Computed values

With LDA, we obtain for ordered Cd0.5Hg0.5S0.5Se0.5 (P3m1, trigonal) ((0001) in-plane biaxial strain of -1%) (remark: without LO-TO splitting) a highest zone-center phonon of 266 cm-1.

With LDA, we obtain for vacancy-ordered double perovskite rubidium hexabromostannate (Fm-3m, cubic) ((110) in-plane biaxial strain of +1.5%) a calculated band gap of 0.44 eV.

Calculations on MoMnB2 (I41md) with MACE-MPA-0 (machine-learned potential) yield a lowest optical phonon at the zone centre (negative if imaginary) of 138.0 cm⁻¹.

With PBE, we obtain for Nd3NiGaS7 (P63) a formation energy of -1.77 eV/atom.

With PBEsol, we obtain for Au3Cd (Fm-3m, cubic) a calculated band gap of 0.00 eV.

With SevenNet-0 (machine-learned potential), we obtain for GeSi6C7 (R3m, rhombohedral) (remark: without LO-TO splitting) a highest zone-center phonon of 833 cm-1.

With GLLB-SC, we obtain for SnC (tin carbide) (P6_3mc, hexagonal) (biaxially strained by +3% in the (0001) plane, cell otherwise fixed) a calculated smallest direct gap of 0.691 eV.

With EDIP (force field), we obtain for 4H-SiC (P63mc) a volume of 10.4 Å³/atom. In the lab, SiC (R3m) shows a volume of 10.35 Å³/atom (diffraction).

With PBE, we obtain for GeVCSn (P-4m2, tetragonal) a calculated band gap of 0.00 eV.

With SevenNet-0 (machine-learned potential), we obtain for CdTiO2S (P4/mmm, tetragonal) a volume of 14.7 Å³/atom.

With PBE, we obtain for VNbO4 (Cmmm) a density of states within about 0.2 eV of the Fermi level of 0.565 states/eV per atom, a spin polarisation near the Fermi level of 82.99 % and a largest spin moment on one atom of 1.494 μB.

Calculations on theophrastite (H2NiO2) with rSCAN yield a largest spin moment on one atom of 1.659 μB. In the lab, it shows an ordered moment of 2 μB (beta, brucite type, powder, for Ni, neutron diffraction).

With PET-OMat-S (machine-learned potential), we obtain for Na2HfMoO6 (R3, rhombohedral) ([1-100] axis strained uniaxially by +0.5%) an energy relative to the unstrained cell of 0.062 meV/atom and a uniaxial stress, positive in tension of 0.968 GPa.

With LDA, we obtain for ordered Hf0.25Zr0.75N (Pm-3m, cubic) a density of states within about 0.2 eV of the Fermi level of 0.322 states/eV per atom.

Calculations on HgZnO2 (R3m) with SevenNet-l3i5 (machine-learned potential) yield a lowest optical phonon at the zone centre (negative if imaginary) of 37.17 cm⁻¹.

Calculations on HfSiN2O (Cm, monoclinic) with SevenNet-0 (machine-learned potential) (remark: without LO-TO splitting) yield a highest zone-center phonon of 960 cm-1.